Simulation summary

With DFT (PBE), we obtain for Bi1 La1 O6 Sc2 in P4/mmm a calculated energy band gap of 1.7 eV. Calculations on ordered Na0.5Li0.5BaP in P-62m with HSE06@PBE yield a calculated energy band gap of 1.6 eV. With HSE06 hybrid DFT, we obtain for an atomically thin sheet of S2 Sn1 a calculated energy band gap of 2.4 eV. Calculations on Ge1 Hf1 O4 in P-4m2 (at 8 GPa) with r2SCAN meta-GGA yield a calculated energy band gap of 1.6 eV. With SCAN, we obtain for rock-salt HfN ((111) biaxial strain, ε = +2.4%) a calculated energy band gap of 0.0 eV. In the lab, unstrained HfN (Fm-3m) shows a band gap of 0 eV (a metal, no gap). With rev-vdW-DF2, we obtain for Sn2SSe in Pmn21 (+0.5% uniaxial strain along [001]) a calculated energy band gap of 0.6 eV. With DFT-LDA, we obtain for ordered GeSe0.375Te0.625 in Cm ((001) biaxial strain, ε = -1.5%) a calculated energy band gap of 0.4 eV. Calculations on ordered In0.75Ga0.25Sb0.25P0.75 in R3m with DFT (PBE) yield a calculated energy band gap of 0.0 eV. With PBE0, we obtain for Ca1 O6 Pb1 Ti2 in P4/mmm a calculated energy band gap of 3.4 eV. Calculations on O3 Sc1 Y1 in R3c (uniaxially strained by -1.5% along [0001]) with WC yield a calculated energy band gap of 4.4 eV. When O3 Sc1 Y1 (amorphous) is measured, the band gap is 6.0 eV (film). With DFT (PBEsol), we obtain for Ag1 Mo1 in P4/nmm a calculated energy band gap of 0.0 eV. Calculations on Ca1 O3 Zr1 in P3m1 with LDA (VWN) yield a calculated energy band gap of 3.6 eV. With GW (G0W0 from PBE), we obtain for hexagonal La2O3 in P-3m1 a calculated energy band gap of 5.5 eV. In the lab, it shows a band gap of 6.0 eV. Calculations on F3 Hg1 Ni1 in Pm-3m (AFM stacking of FM (110) layers) with DFT (PBEsol) yield a calculated energy band gap of 0.0 eV. Calculations on W2Re2S3Se5 in P3m1 with HSE06 hybrid DFT yield a calculated energy band gap of 0.0 eV. With PBE+D3(BJ), we obtain for F1 P1 W1 in P-6m2 (at 1 GPa) a calculated energy band gap of 0.0 eV. With GW (G0W0 from PBEsol), we obtain for rhombohedral Al4C3 ((0001) biaxial strain, ε = +3%) a calculated energy band gap of 2.1 eV. Experiment gives unstrained Al4C3 (R-3m) a band gap of 2.3 eV (single crystal, optical absorption). Calculations on Al1 In2 Pb1 Sr2 in P3m1 (uniaxially strained by +1.2% along [1-100]) with r2SCAN meta-GGA yield a calculated energy band gap of 0.0 eV. Calculations on W7Mo in C2/m (+0.8% uniaxial strain along [010]) with DFT (PBE) yield a calculated energy band gap of 0.0 eV. With HSE06 hybrid DFT, we obtain for Nb2 O9 Pb3 Zr1 in Cmmm (at the lattice parameters of Pb3ZrTi2O9) a calculated energy band gap of 0.0 eV. With DFT (PBE), we obtain for ordered Cd0.8Hg0.2S in P3m1 a calculated energy band gap of 0.7 eV. Calculations on K2LiSb in Cmcm with mBJ yield a calculated energy band gap of 1.8 eV. With DFT (PBE), we obtain for an atomically thin sheet of I2 Mn1 (remark: not the ground state) a calculated energy band gap of 1.4 eV. With HSE06@PBE, we obtain for ordered Sn0.5Ge0.5O2 in P21/c ((001) in-plane biaxial strain of +1.6%, no out-of-plane cell relaxation) a calculated energy band gap of 2.0 eV.